Computed values

- ThCdNAs (R-3m), -1.5% uniaxial strain along [11-20]: revPBE0+SOC theoretical smallest direct gap 1.696 eV, strain energy 1.876 meV/atom, uniaxial stress (tension positive) -1.899 GPa
- Al2B2P3As (P3m1), +3% shear strain between [0001] and [11-20]: HISS theoretical smallest direct gap 1.436 eV, strain energy 2.472 meV/atom, τ_shear 1.611 GPa
- Sr₂SI₂ (R3̄m): B1WC theoretical smallest direct gap 4.472 eV
- lanthanum aluminum bromide (LaAlBr₆) (Fm3̄m): DFT-r2SCAN theoretical smallest direct gap 2.974 eV
- potassium tin aluminum fluoride (KSnAlF₆) (P1): DFT-HSE06 theoretical smallest direct gap 6.174 eV, directionally averaged hole effective mass (harmonic mean) 1.989 m_0
- BiPS2I2 (Pm): r2SCAN+D3(BJ) theoretical smallest direct gap 1.310 eV
- lanthanum orthoantimonate (I4₁/a): DFT-HSE06 theoretical smallest direct gap 4.595 eV
- orthorhombic barium silicide (Pnma), (010)-plane biaxial strain: -1.6%: DFT-HSE06 theoretical smallest direct gap 1.369 eV; vs experiment: BaSi2 (Pnma): smallest direct gap = 1.39 eV (film, 500 nm, 295 K, direct absorption edge from photocurrent spectrum)
- Cs₂Sr₂PBi (P4mm): DFT-HSE06 theoretical smallest direct gap 1.527 eV
- Te₂Se (P6₃mc): evGW0@PBEsol theoretical smallest direct gap 0.770 eV
- Al₆As₅Sb (P4̄m2): B3PW91 theoretical smallest direct gap 2.208 eV
- PbSiO₄ (I4̄): DFT-HSE06 theoretical smallest direct gap 4.077 eV
- niobium vanadium sulfide (Nb₃VS₁₀) (Pm): r2SCAN0 theoretical smallest direct gap 1.744 eV
- francium rubidium silver telluride (FrRbAg₂Te₂) (P3̄m1), applied [112̄0]–[11̄00] shear of +3.38%: DFT-HSE06 theoretical smallest direct gap 1.115 eV, strain energy 2.298 meV/atom, τ_shear 0.583 GPa
- calcium molybdenum oxide (CaMo₂O₄) (I4₁/amd), +1.2% [100] uniaxial strain: r2SCANh theoretical smallest direct gap 2.009 eV, maximum spin magnetic moment on a single atom 2.270 μ_B
- CoAsO₄ (C2/m), P = 6 GPa: HSE06+D3(BJ) theoretical smallest direct gap 4.635 eV
- zinc-blende gallium mononitride (F4̄3m): DFT (LDA) theoretical smallest direct gap 2.078 eV; vs experiment: band gap = 3.3 eV (cubic)
- barium lead sulfide (BaPbS₂) (Pm), keeping the BaSnS₂ lattice: HSEsol theoretical smallest direct gap 1.849 eV
- bismuth antimonate (I4₁/a): r2SCAN+D3(BJ) theoretical smallest direct gap 2.958 eV
- rubidium scandium telluride (RbScTe₂) (R3̄m), +1% [11̄00] uniaxial strain: DFT-HSE06 theoretical smallest direct gap 2.233 eV
- Sn₃GeS₆Se₂ (P3m1): DFT-HSE06 theoretical smallest direct gap 1.415 eV
- cesium calcium chloride (Cs₂CaCl₄) (I4/mmm): DFT-HSE06 theoretical smallest direct gap 6.478 eV
- BeZnTe2 (P-4m2), +0.8% uniaxial strain along [110]: HSE12s theoretical smallest direct gap 2.770 eV
- GeSi₃ (I4̄2d): LMBJ theoretical smallest direct gap 1.268 eV
- sodium magnesium phosphide (NaMgP) (P4/nmm): SCAN+rVV10 theoretical smallest direct gap 2.335 eV
- silicon ditelluride (I4̄2d), +1.6% [001] uniaxial strain, lateral dimensions fixed: DFT-HSE06 theoretical smallest direct gap 2.241 eV
- Au₂ZnSiTe₄ (I4̄2m): MGGAC theoretical smallest direct gap 0.506 eV
- cubic zinc dioxide, +3% biaxial strain in (001), no Poisson relaxation: AM05 theoretical smallest direct gap 2.278 eV
- Sn₃Te₂I₂ (C2/m): DFT (LDA) theoretical smallest direct gap 0.601 eV
- lead cadmium sulfide (PbCdS₂) (Amm2): M05-2X theoretical smallest direct gap 3.800 eV
- GaAlWO6 (P-31c), on the lattice of InAlWO6: DFT (LDA) theoretical smallest direct gap 2.217 eV
- calcium magnesium sulfide (CaMg₂S₃) (Immm): evGW0@r2SCAN theoretical smallest direct gap 5.006 eV